First-principles data

monoclinic MoReS₄ (Pm), uniaxial [100] strain of +0.5% by PBE+D3(BJ) => volume 17.1 Å3/atom
tetragonal KZnBi (P4/nmm) by GGA-PBEsol => formation energy -0.25 eV per atom
trigonal Ti₄Al₂CP (P3̄m1) by GGA-PBEsol => electronic density of states at the Fermi level N(EF) 0.575 states/eV per atom
tetragonal VHfCN (P4/mmm) by SevenNet-l3i5 (machine-learned potential) => lowest Γ-point phonon frequency excluding acoustic modes (imaginary reported as negative) -124.4 cm⁻¹
monoclinic HfV₂TiSi₈ (Cm), (001) in-plane biaxial strain of +1%, no out-of-plane cell relaxation by GGA-PBEsol => calculated electronic band gap 0.00 eV
RuCoSi4 (R-3m) by GGA-PBE => DOS within ~0.2 eV of EF 0.357 states/eV per atom
cubic ordered Sc₀.₂₅Al₀.₇₅N (Pm3̄m), under an applied pressure of 12 GPa by GGA-PBE => static dielectric constant 29.8; vs experiment: Sc0.25Al0.75N (wurtzite, P63mc): static permittivity = 12.5 (film, along c, impedance spectroscopy)
monoclinic FeNiO₂ (C2/m), (100) plane strained biaxially by -1% by revPBE => maximum atom-resolved spin moment 3.512 μ_B, strain energy 0.822 meV per atom, mean in-plane stress σ∥ (positive = tensile) -1.800 GPa